DFT-r2SCAN run on MgTi3N2 in P6_3/mmc, no. 194 finished: enthalpy of formation = -1.34 eV per atom
MS0 run on Zr3Te in P4/mmm, no. 123 finished: enthalpy of formation = 0.21 eV per atom
DFT-r2SCAN run on La3Tl2Zn in P-3m1 finished: enthalpy of formation = -0.46 eV per atom
DFT-HSE06 run on LiLa2TaS4O2 in P1 (remark: doubtful: it includes the strain energy of another functional's geometry) finished: enthalpy of formation = -2.31 eV per atom
DFT-r2SCAN run on Cu2Ag2Ti3Zr in I4mm, no. 107 finished: enthalpy of formation = -0.07 eV per atom
DFT-HSE06 run on ZnPb6STe6 in R3m, no. 160 finished: enthalpy of formation = -0.43 eV per atom
DFT-PBEsol run on ZnAgPdPt in Pmmm, no. 47 finished: enthalpy of formation = -0.26 eV per atom
rVV10 run on AlGa5As2Sb4 in P3m1, no. 156 (remark: doubtful: it includes the strain energy of another functional's geometry) finished: enthalpy of formation = -0.16 eV per atom
DFT-HSE06 run on In4TlI5 in Immm, no. 71 finished: enthalpy of formation = -0.62 eV per atom
vdW-DF2 run on ZnSn2Cd3O6 in C2, no. 5 (remark: doubtful: it includes the strain energy of another functional's geometry) finished: enthalpy of formation = -1.20 eV per atom
rVV10 run on MoTeSe in Cm, no. 8 finished: enthalpy of formation = -0.37 eV per atom
vdW-DF-cx run on GaAgTe2 in R3m, no. 160 finished: enthalpy of formation = -0.06 eV per atom [experiment: GaAgTe2 (I-42d): formation enthalpy -119.6 kJ/mol, or -0.3099 eV/atom (298 K, EMF)]
r2SCAN+SOC run on Hf4AsGaN2 in P-6m2, no. 187 finished: enthalpy of formation = -1.29 eV per atom
DFT-PBEsol run on Al5P4As in I-4 finished: enthalpy of formation = -0.55 eV per atom
PET-MAD-S 1.6 (machine-learned potential) run on BaCaF4 in Cmcm finished: enthalpy of formation = -4.13 eV per atom
DFT-HSE06 run on Cs4Ca2Te3S in Cm finished: enthalpy of formation = -1.44 eV per atom
DFT-PBEsol run on AlZr2Sc in P4/mmm, no. 123 finished: enthalpy of formation = -0.21 eV per atom
DFT-r2SCAN run on BaAs in P-6m2, no. 187 finished: enthalpy of formation = -1.26 eV per atom
DFT (LDA) run on Re3S3SeTe2 in Cm, no. 8 (remark: doubtful: it includes the strain energy of another functional's geometry) finished: enthalpy of formation = -0.24 eV per atom
RPA@r2SCAN run on AlCa2AsO6 in Fm-3m, no. 225 finished: enthalpy of formation = -2.78 eV per atom
MACE-MPA-0 (machine-learned potential) run on Ba2Lu2Ag2SeS5 in Cm finished: enthalpy of formation = -1.58 eV per atom
DFT-HSE06 run on Zn3Cd3Te5Se in Cm, no. 8 (remark: doubtful: it includes the strain energy of another functional's geometry) finished: enthalpy of formation = -0.49 eV per atom
optB88-vdW run on GaP3 in R-3m (remark: doubtful: it includes the strain energy of another functional's geometry) finished: enthalpy of formation = -0.10 eV per atom
PET-OMAD-S (machine-learned potential) run on VCu2AgSe4 in P-42m, no. 111 finished: enthalpy of formation = -0.41 eV per atom
DFT-PBEsol run on NbRhAg2 in P4/mmm finished: enthalpy of formation = 0.17 eV per atom
r2SCAN+D3(BJ)-ATM run on Ga2InAg3Te6 in C2, no. 5 finished: enthalpy of formation = -0.30 eV per atom
optB88-vdW run on Hf4SnS6Se4 in P3m1 (remark: doubtful: it includes the strain energy of another functional's geometry) finished: enthalpy of formation = -1.39 eV per atom
AM05 run on KAgH2 in C2/m finished: enthalpy of formation = -0.05 eV per atom
DFT-PBEsol run on Cd2SeTe in P3m1 finished: enthalpy of formation = -0.46 eV per atom
vdW-DF3-opt1 run on MgHgSnPbP4 in I-4 finished: enthalpy of formation = -0.03 eV per atom
DFT-PBEsol run on SnNiPd2 in P4/mmm, no. 123 finished: enthalpy of formation = -0.40 eV per atom
PET-OMat-S (machine-learned potential) run on Ni2CuAl in I4/mmm finished: enthalpy of formation = -0.40 eV per atom [experiment: Ni2CuAl (alloy, Pm-3m): formation enthalpy -155.6 kJ/mol (high-temperature direct reaction calorimetry)]